| compound | symmetry | case | theory | average volume per atom [Å³/atom] | experimental value |
|---|---|---|---|---|---|
| HfCrN2 | P4/mmm, No. 123 | - | DFT (PBEsol) | 10.3 | - |
| InAl3AsBi3 | Cm, No. 8 | biaxially strained by -2.4% in the (001) plane | r2SCAN meta-GGA | 30.1 | - |
| Hf3Mo3C4Si2 | P-3m1, No. 164 | - | DFT (PBE) | 13.2 | - |
| MgMn4S6 | R-3, No. 148 | - | MACE-MPA-0 (machine-learned potential) | 17.8 | - |
| Ge3Si | P3m1, No. 156 | uniaxial [0001] strain of -1.5% | DFT-LDA | 20.9 | - |
| GaAlSb2 | P-4m2, No. 115 | uniaxial [110] strain of +2% | DFT (PBE) | 30.3 | - |
| spinel cadmium chromium sulfide | - | biaxially strained by +2.25% in the (001) plane | DFT (PBE) | 19.9 | unstrained CdCr2S4 (Fd-3m): volume 19.05 Å³/atom (diffraction) |
| GaAlN2 | P3m1, No. 156 | - | PET-OMAD-S (machine-learned potential) | 10.9 | - |
| AgAuO | P4/mmm | - | SevenNet-0 (machine-learned potential) | 15.5 | - |
| SnWO5 | I4mm | - | PET-OMAD-S+D3(BJ) (machine-learned potential) | 18.4 | - |
| AuGaF4 | Cmmm, No. 65 | - | PBE+D3(BJ) | 15.3 | - |
| Ge2BiSb3Te8 | Cm, No. 8 | under 3 GPa | DFT-LDA | 27.7 | - |
| 2H-tungsten diselenide | - | uniaxial [0001] strain of -4.5% | DFT-LDA | 18.8 | unstrained WSe2 (P63/mmc): volume 20.15 Å³/atom (diffraction) |
| TaWCr2P4 | Amm2, No. 38 | under 6 GPa | r2SCAN meta-GGA | 13.3 | - |
| Nb2WMoSe8 | Imm2, No. 44 | biaxially strained by +3% in the (010) plane | GFN1-xTB (tight binding) | 19.5 | - |
| titanium dioxide-II | Pbcn, No. 60 | uniaxial [001] strain of -0.8% | DFT (PBE) | 10.5 | unstrained TiO2 (P42/mnm): volume 10.38 Å³/atom (diffraction) |
| TiMo3Co8 | P-4m2, No. 115 | - | DFT (PBEsol) | 11.6 | - |
| Pb2GeSe3 | P-3m1 | - | DFT (PBE) | 27.7 | - |
| Sn3Ge3N8 | R-3m, No. 166 | - | DFT (PBE) | 11.9 | - |
| SbSe | Fm-3m, No. 225 | - | LAK | 28.3 | - |
| MnCoP | Pnma, No. 62 | - | MACE-MPA-0 (machine-learned potential) | 11.3 | volume 11.64 Å³/atom (diffraction) |
| Ga3AlN4 | P3m1 | at 5 GPa | DFT (PBE) | 11.5 | - |
| boron antimonide | P3m1, No. 156 | - | DFT-LDA | 17.2 | - |
| RuPdIr2Si8 | P2/m, No. 10 | under 2.5 GPa | optB88-vdW | 15.6 | - |